LuCu5S4 (R3m) was studied in HSE06, where its calculated band gap equals 1.32 eV.
monoclinic PbI$_{2}$ (P2$_{1}$/c) was studied in r²SCAN+rVV10, where its formation energy equals -0.71 eV/atom. When PbI2 (CdI2 type, P-3m1) is measured, the formation enthalpy is -41.85 kcal/mol (298 K).
Within PBEsol+DMFT at 1200 K, paramagnetic, CoSiF6 (R-3) (double counting: following, kelvin: 1200) is found to have a paramagnet's gap by DMFT of 7.2 eV, a paramagnet's largest lasting local moment along one axis by DMFT of 2.9 μB and a largest instantaneous local moment along one axis by DMFT of 2.96 μB.
Within PBE, tetragonal VLaN$_{2}$ (P4/mmm) is found to have a net magnetic moment of 0.00 μB/atom.
Within PBE, trigonal SrLiHTe (P3m1) is found to have a volume of 21.4 Å³/atom.
rhombohedral UN (R$\bar{3}$m) was studied in r²SCAN, where its largest atomic moment equals 1.55 μB, its magnetisation equals 0.00 T, its size of the spin polarisation at Fermi level equals 0.0 % and its lead of parallel spins over the best other order equals -16 meV per magnetic atom. As measured, UN (NaCl type) has an ordered moment of 0.75 μB (for U).
tetragonal MnMgF$_{4}$ (I4$_{1}$md) was studied in r²SCAN+U+rVV10, where its largest atomic moment equals 4.20 μB, its magnetisation equals 0.00 T and its lead of parallel spins over the best other order equals -10 meV per magnetic atom.
TlCu(BF4)F2 (P21/m) was studied in r²SCAN, where its net magnetic moment equals 0.00 μB/atom.
post-spinel V$_{2}$NaO$_{4}$ was studied in r²SCANh, where its formation energy equals -2.65 eV/atom.
orthorhombic Ti$_{2}$ThN$_{4}$ (Cmmm) was studied in r²SCAN, where its formation energy equals -1.60 eV/atom.
Within PBE, tetragonal GaNb$_{5}$Zr$_{4}$ (P4mm) is found to have a bulk modulus of 122 GPa.
FeCo3Ga (R3m) was studied in r²SCAN, where its volume equals 11.6 Å³/atom.
rhombohedral RuFe$_{2}$CoO$_{6}$ (R3) was studied in r²SCAN+U, where its density equals 5.93 g/cm³ and its states at Fermi level equals 0.416 per eV per atom.
Within r²SCAN+rVV10, trigonal Ge$_{7}$Te$_{2}$I$_{10}$ (P$\bar{3}$m1) is found to have a net magnetic moment of 0.00 μB/atom.
Within HSE06, cubic Al$_{2}$BeO$_{4}$ (Fd$\bar{3}$m) is found to have a calculated least direct gap of 8.70 eV, a density of 3.72 g/cm³ and an energy above competing phases of 55 meV/atom. Experimentally, Al2BeO4 (chrysoberyl, Pnma) has a density of 3.72 g/cm³. Experimentally, Al2BeO4 (Pnma) has a band gap of 9.0 eV (single crystal, 300 K, estimate from VUV reflection and luminescence excitation spectra).
Within r²SCAN, tetragonal AgSiBS$_{4}$ (I$\bar{4}$) is found to have a density of 3.50 g/cm³, an energy above competing phases of 25 meV/atom and a cohesive energy of 4.15 eV/atom.
Within PBE, ThCoSbAs (P4/nmm) is found to have a volume of 21.6 Å³/atom.
Within r²SCAN, TiAu2 (I4/mmm) is found to have a formation energy of -0.48 eV/atom.
Within r²SCAN, monoclinic Fe$_{2}$Mn$_{3}$B$_{2}$ (C2/c) is found to have a volume of 10.4 Å³/atom.
monoclinic NbCuO$_{3}$ (C2/m) was studied in r²SCAN, where its volume equals 14.4 Å³/atom. In experiments on NbCuO3 (C2/m), the volume is 13.54 Å³/atom (diffraction).
orthorhombic Co$_{2}$Si$_{5}$O$_{12}$ (P222) was studied in r²SCAN+U, where its formation energy equals -2.68 eV/atom.
Within r²SCAN+U, monoclinic RuFeSr$_{2}$O$_{6}$ (C2/m) is found to have a volume of 12.1 Å³/atom.
SrB6O10 (P1) was studied in r²SCAN, where its formation energy equals -2.65 eV/atom.
Within r²SCAN, tetragonal Al$_{2}$BaTe$_{4}$ (I422) is found to have a formation energy of -1.07 eV/atom.
Within r²SCAN+rVV10, orthorhombic BiSrK (Pnma) is found to have a volume of 41.0 Å³/atom.
Within r²SCAN+U, tetragonal CoSr$_{3}$O$_{4}$Cl (P4mm) is found to have a volume of 17.4 Å³/atom.
Within r²SCAN, cubic Fe$_{7}$P (Im$\bar{3}$m) is found to have a formation energy of -0.09 eV/atom.
Within r²SCAN, rhombohedral Cu$_{5}$Sc$_{3}$Y$_{2}$Ge$_{5}$ (R3m) (nonmagnetic calculation) is found to have a formation energy of -0.70 eV/atom.
tetragonal Ti$_{2}$Lu$_{2}$O$_{5}$Se$_{2}$ (I4/mmm) was studied in r²SCAN, where its static dielectric constant equals 36.7.
Within r²SCAN, rhombohedral CuLaF$_{6}$ (R$\bar{3}$m) is found to have a largest atomic moment of 1.21 μB, a magnetisation of 0.00 T and a lead of parallel spins over the best other order of -22 meV per magnetic atom.
Within r²SCAN, trigonal ZnLi$_{6}$Ge$_{2}$ (P3m1) is found to have a density of 3.17 g/cm³, an energy above competing phases of 16 meV/atom, a cohesive energy of 2.44 eV/atom and a states at Fermi level of 0.17 per eV per atom.
Within PBE, orthorhombic CrInO$_{3}$ (Pnma) is found to have a largest atomic moment of 2.32 μB, a magnetisation of 0.00 T and a lead of parallel spins over the best other order of -32 meV per magnetic atom. Experiment gives it an ordered moment of 2.5 μB (for Cr, 1.5 K, neutron powder diffraction).